Computed values

compound; symmetry; theory; volume [Å3/atom]; measured
half-Heusler MnPtBi; -; r²SCAN+rVV10; 21.4; -
TiCoBe3; P4/mmm; DFT-r2SCAN; 10.1; -
LaCo4Mn3O12; Im-3; DFT-PBE; 9.6; -
Mg5Ir2Pt; R-3m; DFT-r2SCAN; 15.9; -
CaH(BH4); C2/m; DFT-PBEsol; 8.3; -
low-cristobalite AlPO4; C2221; DFT-r2SCAN; 14.7; AlPO4 (P3121): volume 12.86 Å³/atom (diffraction)
Rb3AlV2O8; P-3m1; r²SCAN+rVV10; 15.0; -
Rb2MnCl5; P4/nmm; r²SCAN+U+rVV10; 29.2; -
SrAl2Te4; I422; DFT-HSE06; 33.5; -
Cs3AuO3; C2/m; DFT-HSE06; 24.3; -
Cs2TiSe3; Cmcm; DFT-PBE; 36.2; -
CeReFeB6; Pmmm; DFT-r2SCAN; 9.5; -